Calculated properties

compound	symmetry	case	expt.	method	remark	result
hexagonal LiO	P63/mmc	P substituting for O, 1 in 16	undoped LiO (P63/mmc): optical gap = 3.0 eV (powder, 295 K, UV/Vis diffuse reflectance)	PBE	-	calculated width of the largest electronic gap close to EF 0.535 eV; calculated electronic gap between occupied and empty levels 0.000 eV
C2HfSi	P3m1	-	-	HSE06	-	calculated width of the largest electronic gap close to EF 1.344 eV; calculated electronic gap between occupied and empty levels 1.344 eV
CaAl2Si2-type As2BaCd2	-	-	band gap = 0.73 eV (powder, photoluminescence)	PBE	-	calculated width of the largest electronic gap close to EF 0.213 eV; calculated electronic gap between occupied and empty levels 0.213 eV
MgSeSrTe	R3m	neutral tellurium monovacancy (V_{Te}), 28-atom simulation cell	-	MS2	-	calculated width of the largest electronic gap close to EF 1.871 eV; calculated electronic gap between occupied and empty levels 1.871 eV
sulvanite Cu3S4Ta	-	neutral sulfur interstitial (S_{i}), 32-atom simulation cell	undoped Cu3S4Ta (P-43m): band gap = 2.75 eV (powder, optical measurement)	PBE	-	calculated width of the largest electronic gap close to EF 1.443 eV; calculated electronic gap between occupied and empty levels 1.443 eV
Al2Ga2O8Si	C2/m	neutral lithium interstitial defect (Li_{i}), 39-atom simulation cell	-	LDA	-	calculated width of the largest electronic gap close to EF 3.562 eV; calculated electronic gap between occupied and empty levels 0.000 eV
NaCl-type BaSe	-	-	band gap = 3.58 eV	PBE	-	calculated width of the largest electronic gap close to EF 1.852 eV; calculated electronic gap between occupied and empty levels 1.852 eV
HfS4Se2Sn2	P3m1	neutral selenium monovacancy (V_{Se}) (next to 3 Hf), 36-atom simulation cell	-	PBE+D3(BJ)	doubtful: the moment doesn't fit the electron count, so bands are partly filled on this k-mesh	calculated width of the largest electronic gap close to EF 0.202 eV; calculated electronic gap between occupied and empty levels 0.000 eV
GeN8Si5	Pm	aluminum incorporated on the silicon sublattice (Al_{Si}) (site 4 of 5), substituted fraction x = 1/10	-	HSE06	-	calculated width of the largest electronic gap close to EF 4.913 eV; calculated electronic gap between occupied and empty levels 0.000 eV; highest spin magnetic moment among all atomic sites 0.224 μ_B
CsFeS2	Imm2	phosphorus incorporated on the sulfur sublattice (P_{S}) (6-fold site), substituted fraction x = 1/16	-	B3LYP	doubtful	calculated width of the largest electronic gap close to EF 1.074 eV
MgO4Zn3	P3m1	neutral lithium interstitial defect (Li_{i}), 32-atom simulation cell	MgO4Zn3 (alloy, P63mc): band gap = 3.83 eV (film, optical absorption)	WC	-	calculated width of the largest electronic gap close to EF 0.948 eV; calculated electronic gap between occupied and empty levels 0.000 eV
In3GaSe3S	P3m1	neutral S-on-Se antisite (site 3 of 3), 32-atom cell	-	r2SCAN+D3(BJ)	-	calculated width of the largest electronic gap close to EF 0.945 eV; calculated electronic gap between occupied and empty levels 0.945 eV
zinc-blende AsGa	-	germanium incorporated on the arsenic sublattice (Ge_{As}), substituted fraction x = 1/16	undoped AsGa (zincblende, F-43m): band gap = 1.42 eV (300 K, spectroscopic ellipsometry)	PBE	-	calculated width of the largest electronic gap close to EF 0.337 eV; calculated electronic gap between occupied and empty levels 0.000 eV
tetragonal perovskite BaO3Ti	-	neutral titanium monovacancy (V_{Ti}), 40-atom simulation cell	undoped BaO3Ti (tetragonal, P4mm): band gap = 3.3 eV	PBEsol	-	calculated width of the largest electronic gap close to EF 2.165 eV; calculated electronic gap between occupied and empty levels 0.000 eV
MgCdZn3Se5	Imm2	neutral Cd-on-Zn antisite (site 2 of 3), 30-atom cell	-	LDA	-	calculated width of the largest electronic gap close to EF 0.974 eV; calculated electronic gap between occupied and empty levels 0.974 eV
2H-Se2W	-	sulfur incorporated on the selenium sublattice (S_{Se}), substituted fraction x = 1/16	undoped Se2W (P63/mmc): band gap = 1.2 eV (indirect)	PBE+D3(BJ)	-	calculated width of the largest electronic gap close to EF 0.856 eV; calculated electronic gap between occupied and empty levels 0.856 eV
C7Ge	P-43m	-	-	HSE06@PBE	-	calculated width of the largest electronic gap close to EF 3.460 eV; calculated electronic gap between occupied and empty levels 3.460 eV
NbO8Rb3	I-42m	-	-	HSE06@PBE	-	calculated width of the largest electronic gap close to EF 5.171 eV; calculated electronic gap between occupied and empty levels 5.171 eV
AlAs3Ga2	Cm	-	-	HSE06	-	calculated width of the largest electronic gap close to EF 1.890 eV; calculated electronic gap between occupied and empty levels 1.890 eV
β-BiI	C2/m	neutral Bi vacancy (5-fold site), 24-atom cell	BiI (C2/m): band gap = 0.14 eV (ARPES on cleaved)	r2SCAN+rVV10	-	calculated width of the largest electronic gap close to EF 0.845 eV; calculated electronic gap between occupied and empty levels 0.000 eV
CdPtF6	R-3	neutral Pt interstitial, 32-atom cell	-	HSE03	-	calculated width of the largest electronic gap close to EF 2.353 eV; calculated electronic gap between occupied and empty levels 2.353 eV
alpha-LiAlO2	R-3m	under +1% of biaxial strain in the (0001) plane ({111} on the underlying cubic axes)	-	HSE06@PBE	-	calculated width of the largest electronic gap close to EF 8.033 eV; calculated electronic gap between occupied and empty levels 8.033 eV
Al2As2InSb	Imm2	neutral aluminum on the arsenic site (Al_{As}) (next to 2 Al and 2 In), 30-atom simulation cell	-	r2SCAN	-	calculated width of the largest electronic gap close to EF 0.846 eV; calculated electronic gap between occupied and empty levels 0.000 eV
Hf3O8Zr	Pmm2	nitrogen incorporated on the oxygen sublattice (N_{O}) (site 3 of 6), dopant: N, 6.25%	-	HSE06	-	calculated width of the largest electronic gap close to EF 2.975 eV; calculated electronic gap between occupied and empty levels 1.753 eV; M_tot per cell 1 μ_B; highest spin magnetic moment among all atomic sites 0.588 μ_B
Li3PS2Se2	Fmm2	neutral selenium on the sulfur site (Se_{S}), 32-atom simulation cell	-	RPBE	-	calculated width of the largest electronic gap close to EF 2.277 eV; calculated electronic gap between occupied and empty levels 2.277 eV
skutterudite CoSb3	-	palladium incorporated on the cobalt sublattice (Pd_{Co}), substituted fraction x = 1/8	undoped CoSb3 (skutterudite, Im-3): band gap = 0.23 eV	r2SCAN	-	calculated width of the largest electronic gap close to EF 0.212 eV
Ag2O4SiZn	Pc	-	-	PBEsol	-	calculated width of the largest electronic gap close to EF 0.551 eV; calculated electronic gap between occupied and empty levels 0.551 eV
GeO6Si2	C2	aluminum incorporated on the silicon sublattice (Al_{Si}), substituted fraction x = 1/8	-	vdW-DF2	-	calculated width of the largest electronic gap close to EF 4.374 eV; calculated electronic gap between occupied and empty levels 0.019 eV
Al5GaN6	P31m	oxygen incorporated on the nitrogen sublattice (O_{N}) (site 2 of 3), substituted fraction x = 1/18	-	HSE06	-	calculated width of the largest electronic gap close to EF 3.369 eV; calculated electronic gap between occupied and empty levels 0.955 eV; M_tot per cell 0.981 μ_B; highest spin magnetic moment among all atomic sites 0.278 μ_B
Pb3SnTe4	Pm-3m	neutral lead on the tin site (Pb_{Sn}), 32-atom simulation cell	-	r2SCANh	-	calculated width of the largest electronic gap close to EF 0.627 eV; calculated electronic gap between occupied and empty levels 0.627 eV
Li2Se	Immm	under +0.5% of biaxial strain in the (110) plane	-	B3LYP	-	calculated width of the largest electronic gap close to EF 4.470 eV; calculated electronic gap between occupied and empty levels 4.470 eV
La2Zr2O7	Fd-3m	Hf substituting for La, 1 in 8	-	PBEsol	-	calculated width of the largest electronic gap close to EF 2.488 eV; calculated electronic gap between occupied and empty levels 0.525 eV